## cubic Mn2NiSe4 (space group No. 227)
SevenNet-0 (machine-learned potential) results
average volume per atom: 18 Å3/atom

## YHg (space group Pm-3m), -1% biaxial strain in the (001) plane
vdW-DF-cx results
average volume per atom: 24 Å3/atom
lab value: unstrained YHg (Pm-3m): volume 24.96 Å³/atom (diffraction)

## orthorhombic GeSb2SeTe3 (space group No. 44), at 1 gigapascals
PET-OMat-S (machine-learned potential) results
average volume per atom: 31 Å3/atom

## hexagonal BiO3Sc (space group No. 194)
PBE results
average volume per atom: 16 Å3/atom
lab value: BiO3Sc (C2): volume 13.73 Å³/atom (diffraction)